DFT results

When WOF2 in C2/m is calculated with r2SCAN+rVV10, the width of the clear window above the lowest plasmon is 1.01 eV, the width of the hyperbolic range of photon energy is 2.21 eV, the chroma C* is 3, the lightness L* is 74, the redness a* is 0.00 and the yellowness b* is -3.
We ran r2SCAN, for the best-conducting or the mean polarisation on V3GeC in Cmcm (remark: above a zero of ε1 at 0.68 eV that is too damped to count) and found that its energy of the lowest plasmon for the best-conducting or the mean polarisation is 20.98 eV.
We ran r2SCAN+rVV10 on scandium triiodide (ScI3) in R-3 and found that its highest vibration at Γ, without the longitudinal shift is 256 cm⁻¹.
When Tl2MgSe4 in I-4 is calculated with r2SCAN+rVV10, the formation energy is -0.56 eV per atom.
We ran r²SCAN on rhombohedral silver bismuth selenide and found that its volume is 24.9 Å³ per atom. When it is measured, the volume is 24.77 Å³/atom (diffraction).
When LiSrP in P6_3/mmc (temperature: 600, bands: hse06, carriers: electrons, doping: 19) is calculated with derived from strained cells' stresses (r2SCAN), the speed of longitudinal sound is 5.7 km/s.
When NaTlO in P21/m is calculated with DD-r2SCANH with spin-orbit coupling, the calculated band gap is 2.23 eV.
When KCoO2 in R-3m (temperature: 300) is calculated with r2SCAN+U, the share of the heat-carrying phonons' scattering that is by four-phonon collisions at 300 K by the Boltzmann equation in r2SCAN+U is 13 %, the free path beyond which half of the heat is carried at 300 K by the Boltzmann equation in r2SCAN+U is 30.2 nm and the rise in the lattice thermal conductivity in r2SCAN+U at 300 K with one isotope of each element is 2.2 %.